According to r2SCAN+rVV10, RbZrS2F (P21/m) has a mass per unit volume of 3.54 g/cc, an energy above the convex hull of competing phases of -39 meV/atom and an energy of cohesion of 5.16 eV per atom.
According to r²SCAN, ScZr2Co3 (P-3m1) has a mass per unit volume of 6.91 g/cc, an energy above the convex hull of competing phases of -7 meV/atom, an energy of cohesion of 5.27 eV per atom and a DOS(EF) of 0.44 per eV per atom.
At the r²SCAN level, wurtzite AlP (P6_3mc) shows a mass per unit volume of 2.34 g/cc, an energy above the convex hull of competing phases of 5 meV/atom and an energy of cohesion of 4.23 eV per atom. In experiments on AlP (F-43m), the cohesive energy is 4.31 eV per atom (with the zero-point energy taken out). In experiments on AlP (cubic, F-43m), the density is 2.4 g/cm³ (300 K).
According to r²SCAN, RbCaRhH6 (F-43m) has a mass per unit volume of 3.13 g/cc, an energy above the convex hull of competing phases of 196 meV/atom and an energy of cohesion of 2.80 eV per atom.